First-principles data

## β-magnesium molybdate
HSE06 results
theoretical band-gap energy: 5.20 eV
experiment: optical gap = 4.97 eV (the energy at which the edge's Urbach tails converge, from 100 to 500 K, by optical absorption, on a single crystal)

## KAg4F5 in I4/m, No. 87
r2SCAN+rVV10 results
theoretical band-gap energy: 0.69 eV